{"formula": "ZnO", "case": "+1.6% isotropic strain within the (10-10) plane", "xc": "r2SCAN meta-GGA", "energy relative to the unstrained cell [meV/atom]": 3.681, "mean in-plane stress, positive in tension [GPa]": 3.180}
{"formula": "Ca2CdP2", "sg": "P3m1, trigonal", "lab value": "Ca2CdP2 (Cmc21): volume 23.95 Å³/atom (296 K, diffraction)", "xc": "PET-OMat-S (machine-learned potential)", "volume [Å³/atom]": 25}
{"formula": "8H-SiC", "sg": "P63mc", "case": "+3% uniaxial strain along [0001], other dimensions held", "lab value": "unstrained SiC (8-layer polytype, P63mc): band gap 2.8 eV (optical)", "xc": "DFT-LDA", "theoretical band gap [eV]": 1.6}
{"formula": "MgHfO3", "sg": "R-3", "xc": "GGA-PBEsol", "static dielectric constant": 15}